First-principles data

formula, space group, case, functional, result, expt.
BiAl(BO3)2, R-3, -, HSEsol, formation energy -2.42 eV/atom, -
Fe3CoGa, R-3m, -, r2SCAN, shear modulus 75 GPa; Young's modulus 195 GPa, -
Sr2GdIrO6, C2/m, -, r2SCAN, largest atomic moment 6.81 μB; magnetisation 0.42 T; lead of parallel spins over the best other order -39 meV per magnetic atom, -
Ag2FeSnS4, I-4, -, r2SCAN, largest atomic moment 3.27 μB; magnetisation 0.00 T; lead of parallel spins over the best other order -12 meV per magnetic atom, -
CsBeBr3, R3m, -, r2SCAN+rVV10, net magnetic moment 0.00 μB/atom, -
NaSbTe2, R-3m, -, HSE06, calculated band gap 1.17 eV, "NaSbTe2 (alloy, Fm-3m): band gap = 0.47 eV"
Ba2S3, I41md, (110) surface, r2SCAN+rVV10, surface energy 0.59 J/m2, -
caesium tetrafluoroaluminate, P-62m, -, r2SCAN, lattice thermal conductivity along a at 300 K by the Boltzmann equation in r2SCAN 0.60 W/(m K); lattice thermal conductivity along b at 300 K by the Boltzmann equation in r2SCAN 0.60 W/(m K); lattice thermal conductivity along c at 300 K by the Boltzmann equation in r2SCAN 4.21 W/(m K); free path beyond which half of the heat is carried at 300 K by the Boltzmann equation in r2SCAN 3.1 nm; mean lattice thermal conductivity with one isotope of each element at 300 K by the Boltzmann equation in r2SCAN 1.80 W/(m K); share of the heat-carrying phonons' scattering that is by four-phonon collisions at 300 K by the Boltzmann equation in r2SCAN 12.0 %, -
AgZn2GaTe4, Cm, -, "HSE06 with spin-orbit coupling where it matters, at 300 K", density-of-states mass of the electrons in HSE06 0.14 mₑ, -
InAl2N3, Cmc21, -, "Meep, on r2SCAN with the gap of HSE06", efficiency of a flat lens's zone at 365 nm 80.5 %, -
HgAs2, P-3m1, -, HSE06, calculated band gap 0.62 eV, -
α-Sr2V2O7, P-1, -, "r2SCAN, of the electrons alone, at long wavelengths", birefringence 0.051; refractive index 1.850, -
GaCrSe3, Pnma, (001) surface, r2SCAN+rVV10, ionization energy 5.64 eV, -
TiFePd6, P4/mmm, -, r2SCAN+rVV10, formation energy -0.42 eV/atom, -
Cu2InGaSe4, I-42m, -, r2SCAN, lattice thermal conductivity in its best direction at 300 K by the Boltzmann equation in r2SCAN 7.16 W/(m K), -
Sr6YGa(BO3)6, R-3, -, r2SCAN, volume 12.2 Å³/atom, -